With PBEsol, we obtain for B4N2PAs in P3m1, No. 156 (remark: without LO-TO splitting) a highest Γ-point phonon frequency of 988 1/cm.
With PBEsol, we obtain for K3LuBr6 in R3 (remark: without LO-TO splitting) a highest Γ-point phonon frequency of 165 1/cm.
Calculations on Sb4GaNAs4 in I-4, No. 82 (cell parameters taken from In4GaNAs4) with r2SCAN (remark: without LO-TO splitting) yield a highest Γ-point phonon frequency of 356 1/cm.
With PET-OMAD-S+D3(BJ) (machine-learned potential), we obtain for In3GaTe2SeS in Cm, No. 8 (strained +6.75% in shear between [001] and [010]) (remark: without LO-TO splitting) a highest Γ-point phonon frequency of 288 1/cm.
Calculations on ScRh2NiB in P4/mmm, No. 123 ((110)-plane biaxial strain: +3%) with MACE-MPA-0 (machine-learned potential) (remark: without LO-TO splitting) yield a highest Γ-point phonon frequency of 526 1/cm.
With Tersoff (force field), we obtain for zinc-blende SiGe in F-43m (+1.2% biaxial strain in the (110) plane) (remark: without LO-TO splitting) a highest Γ-point phonon frequency of 442 1/cm. Experiment gives Si0.5Ge0.5 (diamond-type random alloy, Fd-3m) a highest zone-centre phonon of 490 cm⁻¹ (film, 300 K, Raman scattering).
With SevenNet-0+D3(BJ) (machine-learned potential), we obtain for CS14 in R-3m (at 1.5 GPa) (remark: without LO-TO splitting) a highest Γ-point phonon frequency of 1371 1/cm.
With r2SCAN, we obtain for Cu2InGaSe2Te2 in C2, No. 5 ((001)-plane biaxial strain: -1.5%) (remark: without LO-TO splitting) a highest Γ-point phonon frequency of 221 1/cm.
Calculations on Mg2Al2Te4Se in P-3m1, No. 164 (ε_[1-100] = -1%, uniaxial) with HSE06+D3 (remark: without LO-TO splitting) yield a highest Γ-point phonon frequency of 421 1/cm.
With PBEsol, we obtain for KAuC2 in P42/mmc, No. 131 (under biaxial strain of +2.4% in the (001) plane, other dimensions fixed) (remark: without LO-TO splitting) a highest Γ-point phonon frequency of 1922 1/cm. Measurements on unstrained KAuC2 (P4/mmm) find a highest zone-centre phonon of 1997 cm⁻¹ (powder, Raman).
With PBEsol, we obtain for K2NaInI4 in P2/m, No. 10 (+1.5% strain along [010], no Poisson relaxation) (remark: without LO-TO splitting) a highest Γ-point phonon frequency of 129 1/cm.
With r2SCAN, we obtain for PdAg2Sn4 in R-3m, No. 166 (cell parameters taken from PdCu2Sn4) (remark: without LO-TO splitting) a highest Γ-point phonon frequency of 249 1/cm.